Computed values

PBE+D3 run on trigonal ordered Cd0.25Zn0.75O (space group No. 156) (remark: doubtful: it includes the strain energy of another functional's geometry) finished: heat of formation = -1.32 eV/atom
TPSS run on orthorhombic ordered TiSi0.5Ge0.5 (space group No. 65) (remark: doubtful: it includes the strain energy of another functional's geometry) finished: heat of formation = -0.57 eV/atom
PBE run on Bi4Se3S2Te (space group Cm) (remark: doubtful: it includes the strain energy of another functional's geometry) finished: heat of formation = -0.30 eV/atom
SevenNet-0 (machine-learned potential) run on Pb2SnGeS4 (space group Pm) (remark: doubtful: it includes the strain energy of another functional's geometry) finished: heat of formation = -0.43 eV/atom
PBE run on monoclinic OsFe2NiB4 (space group No. 6) finished: heat of formation = -0.26 eV/atom
PBE run on tetragonal Hf2TiZrO8 (space group No. 111) finished: heat of formation = -3.31 eV/atom
PBEsol run on α-nickel sulphide finished: heat of formation = -0.38 eV/atom; vs experiment: formation enthalpy -92.8 kJ/mol (NiAs type, 298 K)
PBEsol run on rhombohedral GaLaO3 (space group No. 167) finished: heat of formation = -2.77 eV/atom
PBEsol run on cubic germanium(II) telluride finished: heat of formation = -0.10 eV/atom; vs experiment: GeTe (R3m): formation enthalpy -0.257 eV per atom (at 298 K)
SevenNet-l3i5 (machine-learned potential) run on MoCrB4 (space group R-3m) finished: heat of formation = -0.45 eV/atom
PBE run on monoclinic LaScGe2Si2 (space group No. 3) finished: heat of formation = -0.44 eV/atom
PBE run on trigonal HfMoCN (space group No. 156) (remark: doubtful: it includes the strain energy of another functional's geometry) finished: heat of formation = -0.62 eV/atom
PBEsol run on Sr2TiSnO6 (space group I4/m) (remark: doubtful: it includes the strain energy of another functional's geometry) finished: heat of formation = -2.71 eV/atom
rev-vdW-DF2 run on FePTe3 (space group C2/m), sheet, 1 layer finished: heat of formation = 0.08 eV/atom
PBEsol run on NaTaO3 (space group R-3) finished: heat of formation = -2.68 eV/atom; vs experiment: NaTaO3 (orthorhombic perovskite, Pnma): formation enthalpy -1378 kJ/mol (powder, 298 K, oxide melt solution calorimetry with thermochemical cycle)
PBEsol run on rhombohedral YScIn2N4 (space group No. 166) finished: heat of formation = -0.90 eV/atom
rev-vdW-DF2 run on monoclinic MoReS4 (space group No. 8), two-dimensional (2D) nanosheet, 1 ML (remark: doubtful: it includes the strain energy of another functional's geometry) finished: heat of formation = -0.66 eV/atom
LDA run on trigonal TiMo3C2N2 (space group No. 164) finished: heat of formation = -0.80 eV/atom
PBE+D3(BJ) run on trigonal MoReS3Te (space group No. 156) finished: heat of formation = -0.55 eV/atom
PBE run on tetragonal ordered Hf0.5Ti0.5N (space group No. 123) finished: heat of formation = -1.72 eV/atom
SevenNet-l3i5+D3(BJ) (machine-learned potential) run on rhombohedral Bi2SSeTe (space group No. 160) finished: heat of formation = -0.39 eV/atom
PET-MAD-S 1.6 (machine-learned potential) run on HfZrS2Te2 (space group Pm) (remark: doubtful: it includes the strain energy of another functional's geometry) finished: heat of formation = -1.41 eV/atom
PET-OMat-S (machine-learned potential) run on monoclinic Hf2CoNi2PtSi4 (space group No. 8) finished: heat of formation = -0.75 eV/atom
PBEsol run on In2AlGaO6 (space group Cm) (remark: doubtful: it includes the strain energy of another functional's geometry) finished: heat of formation = -2.08 eV/atom
r2SCAN run on zinc-blende aluminum monophosphide (remark: doubtful: it includes the strain energy of another functional's geometry) finished: heat of formation = -0.76 eV/atom; vs experiment: formation enthalpy -164.5 kJ/mol (298 K, relative to white phosphorus)
LDA run on orthorhombic TaW2ZrS8 (space group No. 25) (remark: doubtful: it includes the strain energy of another functional's geometry) finished: heat of formation = -1.12 eV/atom
rVV10 run on monoclinic Nb2Mo2Se3S3 (space group No. 6) (remark: doubtful: it includes the strain energy of another functional's geometry) finished: heat of formation = -0.80 eV/atom
rev-vdW-DF2 run on CuSnO2 (space group P4mm) finished: heat of formation = -0.96 eV/atom
PBEsol run on trigonal SrAl2Si2 (space group No. 164) finished: heat of formation = -0.30 eV/atom
LAK run on tetragonal In2AlSb3 (space group No. 119) (remark: doubtful: it includes the strain energy of another functional's geometry) finished: heat of formation = -0.27 eV/atom
PBEsol run on Cr2I5Br, sheet finished: heat of formation = -0.66 eV/atom
MACE-MPA-0 (machine-learned potential) run on MoSi2-type Au2Al finished: heat of formation = -0.31 eV/atom; vs experiment: Au2Al (γ): formation enthalpy -104.7 kJ/mol, or -0.3617 eV/atom